- omeiite (OsAs2) (space group Pnnm): optB86b-vdW volume 17.1 Å³ per atom [experimental value: volume 16.82 Å³/atom (diffraction)]